At the SevenNet-l3i5 (machine-learned potential) level, rutile tin(IV) oxide (under biaxial strain of +2.4% in the (110) plane) (remark: without LO-TO splitting) shows a top zone-centre optical mode of 692 cm⁻¹. As measured, unstrained SnO2 (rutile, P42/mnm) has a highest zone-centre phonon of 779.2 cm⁻¹ (powder, Raman). At the PET-OMat-S (machine-learned potential) level, AlIn3P4 in No. 215 (uniaxially strained by +1% along [110]) shows a mean atomic volume of 25 Å³/atom. According to DFT (LDA), TiSSe in P3m1 (on the lattice of MoSSe) has a theoretical bandgap energy of 0.0 eV. At the MACE-MPA-0 (machine-learned potential) level, WMo6C7 in No. 187 (under biaxial strain of +1.6% in the (11-20) plane) shows a mean atomic volume of 10 Å³/atom. At the DFT (PBEsol) level, In8PAs7 in I-42m (-0.75% biaxial strain in the (110) plane) shows a mean atomic volume of 28 Å³/atom. At the PBE+D3(BJ) level, ZnGeN2 in R3m shows a K0 of 150 GPa. According to DFT (PBEsol), SnGe2SiO8 in C2/m (-0.5% uniaxial strain along [001]) has a lattice parameter a of 8.818 Å, a length of lattice vector b of 5.874 Å, a c of 4.461 Å, a density of 6.038 g/cc, a mean distance to the closest neighbouring atom of 1.845 Å and a shortest O–neighbor distance in the first coordination shell of 1.776 Å. At the DFT (r2SCAN) level, TiSiN2O in P21 shows a formation energy from the elements of -1.9 eV atom⁻¹. According to SevenNet-0 (machine-learned potential), Ti2C in Fd-3m (-3% biaxial strain in the (001) plane) has an E(ε) − E(0) of 14.15 meV atom⁻¹ and a mean in-plane stress (negative in compression) of -5.800 GPa. At the HSE06@PBE level, Mg2Zn2OF6 in No. 59 shows a theoretical smallest direct gap of 5.959 eV. At the DFT (PBEsol) level, Ga2NP in No. 156 (in the unit cell of Al2NP) shows a lowest optical phonon frequency at Γ (imaginary shown as negative) of 85.05 cm⁻¹. According to DFT (PBEsol), In4CN3 in No. 221 has a K0 of 168 GPa. According to DFT (r2SCAN), LiPdGa2 in Fm-3m (at 10 GPa) has a N(E) within ~0.2 eV of EF of 0.214 states/eV per atom and a mean magnitude of the group velocity on the Fermi surface of 10.98 10⁵ m/s. According to LDA (VWN), PtPd2NiSi4 in No. 6 has a N(E) within ~0.2 eV of EF of 0.305 states/eV per atom. According to DFT (PBEsol), Ca2TiMnO6 in No. 123 (remark: not the ground state) has a formation energy from the elements of -2.8 eV atom⁻¹. At the PBE+U level, Sr2NiGe2O7 in P21212 shows a mean atomic volume of 15 Å³/atom. At the MACE-MPA-0 (machine-learned potential) level, Ru8GeSi7 in No. 8 (remark: without LO-TO splitting) shows a top zone-centre optical mode of 383 cm⁻¹. According to DFT (PBEsol), cubic dimagnesium stannide (at 8 gigapascals) has a mean atomic volume of 22 Å³/atom. As measured, Mg2Sn (Fm-3m) at ambient pressure has a volume of 25.80 Å³/atom (diffraction). According to SevenNet-l3i5+D3(BJ) (machine-learned potential), InGa3AlN5 in No. 8 (uniaxially strained by +2% along [100]) has a mean atomic volume of 12 Å³/atom. According to DFT (PBEsol), rutile tungsten(IV) oxide (under biaxial strain of -3% in the (110) plane) has a lattice parameter a of 4.900 Å, a c of 2.590 Å, a density of 11.53 g/cc, a mean distance to the closest neighbouring atom of 1.933 Å, a shortest O–neighbor distance in the first coordination shell of 1.899 Å and a maximum first-shell bond length around oxygen of 2.030 Å. Experimentally, unstrained WO2 (P21/c) has a density of 11.05 g/cm³. According to TPSS, V2Se8I in No. 97 (remark: doubtful: it includes the strain energy of another functional's geometry) has a formation energy from the elements of -0.5 eV atom⁻¹. According to rev-vdW-DF2, Ge4S2SeTe in No. 6 (under biaxial strain of +1% in the (001) plane) has a maximum first-shell bond length around germanium of 2.805 Å and a lattice strain Δd/d0 of the (001) planes of -0.534 %. According to PBE+D3(BJ), ZrPt3Se5Te3 in P3m1 (+1% biaxial strain in the (0001) plane) has a mean atomic volume of 23 Å³/atom. According to HSE06@PBE, elemental sulfur (S) in No. 152 (under biaxial strain of +0.75% in the (0001) plane) has a theoretical smallest direct gap of 3.203 eV.